First-principles data

Crystal	Space group	System	Method	Result	expt.
monoclinic titanium molybdenum iron arsenide TiMoFe$_2$As$_4$	Pm, monoclinic	-	PBEsol+DMFT	largest lasting magnetic moment of any d shell in the paramagnetic regime 1.677 μ_B; largest unscreened (instantaneous) d-shell local moment 2.269 μ_B	-
PbSnO3	R-3	at 6 GPa	PET-OMAD-S (machine-learned potential)	atomic volume 14.6 Å³ per atom	PbSnO3 (Fd-3m) at ambient pressure: volume = 15.39 Å³/atom (diffraction)